Computed values

PET-OMAD-S+D3(BJ) (machine-learned potential) gives WAlO4 (C2/m) (biaxially strained by -2% in the (001) plane) a volume of 10 Å³ per atom. In the lab, unstrained WAlO4 (C2/m) shows a volume of 9.78 Å³/atom (diffraction).

r2SCAN meta-GGA gives Ti6W3Ni2Pd (Immm) a volume of 15 Å³ per atom.

DFT (PBEsol) predicts that AlGa2P2Sb (Imm2) has a volume of 23 Å³ per atom.

MACE-MPA-0 (machine-learned potential) predicts that BaAgS2 (P4/mmm) has a volume of 27 Å³ per atom.

DFT (PBEsol) gives LaNi4Sn (Cmmm) a volume of 16 Å³ per atom.

DFT (PBEsol) predicts that Sr2PtAl (R3m) has a volume of 33 Å³ per atom.

CHGNet 0.3.0 (machine-learned potential) gives ordered K0.5Rb0.5AgO2 (Amm2) (10 GPa) a volume of 15 Å³ per atom.

r2SCAN meta-GGA predicts that Fe4Al3 (I4/mmm) (+3% [001] uniaxial strain) has a volume of 13 Å³ per atom.

SevenNet-l3i5 (machine-learned potential) gives Cs2NaZnF6 (Fm-3m) (at 16 GPa) a volume of 13 Å³ per atom.

GFN1-xTB (tight binding) predicts that GaAlInBP4 (Pm) has a volume of 20 Å³ per atom.

DFT-LDA gives BaAuSi (P-6m2) a volume of 26 Å³ per atom.

SevenNet-0 (machine-learned potential) predicts that Na2HgSnSe4 (I-4) has a volume of 32 Å³ per atom.

DFT (PBEsol) gives delafossite CuAlO2 (R-3m) (-1% biaxial strain in the (11-20) plane) a volume of 10 Å³ per atom. When unstrained CuAlO2 (R-3m) is measured, the volume is 10.04 Å³/atom (diffraction).

DFT (PBEsol) gives ordered Si0.5Sn0.5 (Cm) (6 GPa) a volume of 25 Å³ per atom.

DFT (PBEsol) gives chalcopyrite AgGaS2 (I-42d) (+1.5% biaxial strain in the (110) plane) a volume of 21 Å³ per atom. Experiment gives unstrained AgGaS2 (I-42d) a volume of 21.30 Å³/atom (diffraction).

DFT (PBEsol) gives BiSc2AlN4 (Pmmm) a volume of 12 Å³ per atom.